[r2SCAN meta-GGA] CaCu5-type LaNi5 (space group P6/mmm): net magnetic moment μ = 0.29 μB per atom
[AM05] NiH, (001)-oriented slab, thickness of about 7 Å, with substitution of the outermost Ni by Co: net magnetic moment μ = 0.37 μB per atom
[DFT (PBEsol)] MgCo2 (space group #194): net magnetic moment μ = 0.83 μB per atom
[r2SCAN meta-GGA] D03 Fe3Al: net magnetic moment μ = 1.84 μB per atom [measured: saturation moment per atom = 1.3 μB]
[optB88-vdW] IrCoCdSi (space group #99), (110) surface, 6.0 Å slab: net magnetic moment μ = 0.14 μB per atom
[r2SCAN meta-GGA] MnFeB8 (space group #10): net magnetic moment μ = 0.05 μB per atom
[DFT (PBEsol)] TaMnGe4 (space group #12): net magnetic moment μ = 0.17 μB per atom
[DFT-LDA] Rh2CoNiAl4 (space group P4/mmm): net magnetic moment μ = 0.00 μB per atom
[DFT (PBEsol)] MgFe2O3, (001)-oriented slab, thickness of about 13 Å, with substitution of the outermost Fe by Mn (remark: doubtful): net magnetic moment μ = 1.43 μB per atom
[r²SCAN+rVV10] Fe3Ga, (111)-oriented slab, thickness of about 8 Å, with substitution of the outermost Fe by Ni: net magnetic moment μ = 1.20 μB per atom
[r2SCAN meta-GGA] Fe2Co4Ni, (100)-oriented slab, thickness t ≈ 10 Å (ordered-cell indices): net magnetic moment μ = 1.96 μB per atom
[DFT-LDA] CrPt3Se8 (space group #10): net magnetic moment μ = 0.22 μB per atom
[WC] Mg2CeLa (space group #225): net magnetic moment μ = 0.23 μB per atom
[WC] Co (space group Fm-3m): net magnetic moment μ = 1.61 μB per atom [measured: saturation moment per atom = 1.7 μB (close-packed cubic)]
[DFT (PBEsol)] CoAgAl2, (110)-oriented slab, thickness t ≈ 8 Å (ordered-cell indices): net magnetic moment μ = 0.01 μB per atom
[DFT (PBEsol)] ordered Hf0.5Ti0.5Mo0.5W0.5O4 (space group #47): net magnetic moment μ = 0.19 μB per atom
[DFT (PBEsol)] LaMnSi2 (space group #63), (001) surface, 10.0 Å slab: net magnetic moment μ = 0.53 μB per atom
[DFT (PBEsol)] CoNiCu (space group #44), (100) surface, 4.9 Å slab: net magnetic moment μ = 0.82 μB per atom
[DFT (PBE)] CrTe (space group Fm-3m), (001) surface, 14.3 Å film: net magnetic moment μ = 2.00 μB per atom
[DFT-LDA] MnFeNi2 (space group #119), (100) surface, 7.1 Å slab: net magnetic moment μ = 1.92 μB per atom
[r2SCAN meta-GGA] MoFe2B4 (space group #71), (001) surface, 6.2 Å slab: net magnetic moment μ = 0.58 μB per atom
[DFT-LDA] NiFe (space group #187): net magnetic moment μ = 1.45 μB per atom [measured: Fe0.5Ni0.5 (alloy, Fm-3m): saturation moment per atom = 1.69 μB (experimental value quoted from Swartzendruber et al.)]
[DFT (PBEsol)] RhCo, (100)-oriented slab, approximately 8 Å in thickness, {0001}-oriented in the parent hexagonal frame, nickel in place of the outermost cobalt: net magnetic moment μ = 0.94 μB per atom
[LDA+U] CrMn2O6 (space group #64): net magnetic moment μ = 0.89 μB per atom